DFT results

| Formula | Space group | Theory | Remark | Result | observed |
|---|---|---|---|---|---|
| NbWO5 | #107 | r2SCAN+rVV10 | doubtful: it includes the strain energy of another functional's geometry | formation enthalpy -2.38 eV/atom | - |
| CsCl-type AgMg | - | PET-OMAD-S (machine-learned potential) | - | cell volume per atom 17.6 Å3/atom | volume 17.64 Å³/atom (diffraction) |